Al2As2GaP (space group P3m1) by PBEsol -> formation energy -0.43 eV per atom
zirconium titanium nitride ZrTiN2 (space group R-3m) by LDA -> formation energy -2.14 eV per atom
Ge3Mg8Si (space group Pm-3m) by PET-OMAD-S (machine-learned potential) -> formation energy -0.26 eV per atom
tantalum zirconium carbide TaZrC2 (space group P-4m2) by r2SCAN -> formation energy -0.38 eV per atom
Au-Cu-In compound Au2CuIn (space group P3m1) by PBEsol -> formation energy 0.06 eV per atom
Nb-Ta-W compound NbTaW2 (space group Cmm2) by PET-OMat-S (machine-learned potential) -> formation energy -0.04 eV per atom
AlGaNP (space group Pmm2) by r2SCAN -> formation energy -0.60 eV per atom
Ru-W-Mo compound RuWMo2 (space group Fm-3m) by LDA -> formation energy 0.20 eV per atom
CHfNTi (space group P3m1) by revTPSS -> formation energy -1.25 eV per atom
CHfNTa (space group P3m1) by SevenNet-l3i5 (machine-learned potential) -> formation energy -1.13 eV per atom
Ba-Sr compound Ba7Sr (space group Fm-3m) by r2SCAN -> formation energy 0.03 eV per atom
beta-Si3N4 (space group P63/m), started as P63/m by PBE (remark: doubtful: it includes the strain energy of another functional's geometry) -> formation energy -1.09 eV per atom; vs expt.: formation enthalpy = -828 kJ/mol (powder, 298.15 K, fluorine combustion calorimetry)
CuIr (space group P-6m2) by PET-OMAD-S (machine-learned potential) -> formation energy 0.10 eV per atom
silver zinc germanide Ag2ZnGe (space group F-43m) by PBEsol+D3(BJ) (remark: doubtful: it includes the strain energy of another functional's geometry) -> formation energy 0.15 eV per atom
GaAl2PN2 (space group Cm) by PET-OMAD-S (machine-learned potential) -> formation energy -0.78 eV per atom
CsCl-type MoTa by PBE -> formation energy -0.19 eV per atom